Task: estimate the r²SCAN result for SnIn$_{2}$AgSr (space group I4mm).
Answer: average volume per atom 27.0 Å3/atom

Task: estimate the PET-MAD-S 1.6 (machine-learned potential) result for Nb$_{5}$Ta$_{3}$ (space group P4/mmm).
Answer: average volume per atom 18.2 Å3/atom

Q: What does WC give for SnLi$_{2}$MgTe$_{4}$ (space group I$\bar{4}$)?
A: The average volume per atom is 32.8 Å3/atom.

Task: estimate the PET-OMAD-S (machine-learned potential) result for La$_{6}$Ge$_{2}$SeS$_{3}$ (space group C2).
Answer: average volume per atom 27.0 Å3/atom

Task: estimate the PET-OMat-S (machine-learned potential) result for Al$_{2}$AgNi (space group R3m).
Answer: average volume per atom 15.0 Å3/atom

Task: estimate the r²SCAN result for ZrGe$_{2}$N$_{4}$ (space group R3m).
Answer: average volume per atom 11.4 Å3/atom

Q: What does LDA give for SnNi$_{2}$Zr$_{2}$ (space group Cmmm)?
A: The average volume per atom is 16.7 Å3/atom.
As measured, SnNi2Zr2 (P4/mbm) has a volume of 17.05 Å³/atom (diffraction).

Q: What does SevenNet-l3i5 (machine-learned potential) give for Heusler GaMnCo$_{2}$?
A: The average volume per atom is 11.7 Å3/atom.